[evGW@r²SCAN] B6P5As (Cm, No. 8), [001]–[010] shear strain: +2.25%: theoretical min. direct gap = 2.204 eV
[GGA-PBEsol] CuSc4AlTe8 (P-42m): formation enthalpy = -0.66 eV per atom
[PET-OMAD-S (machine-learned potential)] LuYMg6 (P4/mmm, No. 123): lowest optical-branch frequency at the BZ center (negative for an imaginary mode) = 37.96 cm^-1
[HSE06 hybrid DFT] CdZn4S2Se3 (Imm2, No. 44): electron effective mass m* = 0.15 m_e
[SevenNet-l3i5 (machine-learned potential)] RbLi2SbCl6 (R-3, No. 148): formation enthalpy = -1.52 eV per atom
[GGA-PBEsol] CdMoF6 (R-3, No. 148): highest spin moment of any atom = 1.231 μ_B
[MACE-MPA-0 (machine-learned potential)] V2Cr2C3 (C2/m, No. 12), +1.5% (001) biaxial strain: volume = 9.7 A^3/atom
[r2SCAN meta-GGA] Au3TaTe4 (P-42m): DOS near EF (about ±0.2 eV) = 0.085 states/eV per atom
[vdW-DF-cx] Sr2IrRhZn4 (Amm2, No. 38), in the Ca2IrRhZn4 lattice: DOS near EF (about ±0.2 eV) = 0.486 states/eV per atom
[GGA-PBEsol] Nb3SiC (Cmcm, No. 63): DOS near EF (about ±0.2 eV) = 0.460 states/eV per atom
[PET-MAD-S 1.6 (machine-learned potential)] In2BiS4 (Imma), +4.5% uniaxial strain along [010] (remark: doubtful: it relaxed to a cell whose proportions differ from the given one's by over 8%): E_strain = 5.756 meV atom⁻¹, stress along the uniaxial loading direction (positive for tension) = 1.905 GPa
[rev-vdW-DF2] InS (P63/mmc, No. 194): volume = 26.8 A^3/atom; vs expt.: InS (Pnnm): volume 23.29 Å³/atom (diffraction)
[rVV10] NiTa2Se6 (C2/m, No. 12), 0.5 GPa: volume = 22.3 A^3/atom
[GAM] C8H7BrO2 (P-1, No. 2): theoretical min. direct gap = 2.365 eV
[OFR2] K5Br4I (C2/m, No. 12), in the Tl5Br4I lattice (remark: doubtful): harmonic mean of the directional hole effective masses = 1.820 m_e
[SevenNet-0 (machine-learned potential)] SrCaCo4Al4N8 (P1, No. 1): lowest optical-branch frequency at the BZ center (negative for an imaginary mode) = 49.33 cm^-1